DFT results

[RPBE] cubic barium titanium oxide: volume = 13.4 Å³ per atom [observed: volume = 12.87 Å³/atom (diffraction)]
[DFT-PBE] Sn3GeSi2N8 (Pm), +1% biaxial strain in the (100) plane: volume = 14.2 Å³ per atom
[DFT-PBEsol] Ta3WC4 (Pm-3m): bulk modulus = 357 GPa
[PBE+D3] monoclinic C5Sn6 (C2/m) (remark: without LO-TO splitting): top optical phonon = 466 cm⁻¹